DFT results

compound & space group & case & method & volume [Å³/atom] & experiment \\
\hline
Zn$_{2}$SiGeSb$_{4}$ & #82 & - & DFT-r2SCAN & 28.0 & - \\
Au & #166 & - & optPBE-vdW & 18.3 & Au (Fm-3m): volume = 16.96 Å³/atom (diffraction) \\
FeSc$_{3}$O & #221 & - & DFT-r2SCAN & 16.5 & - \\
ZrPtS3Te & P3m1 & -0.5% biaxial strain in the (0001) plane & rVV10 & 23.3 & - \\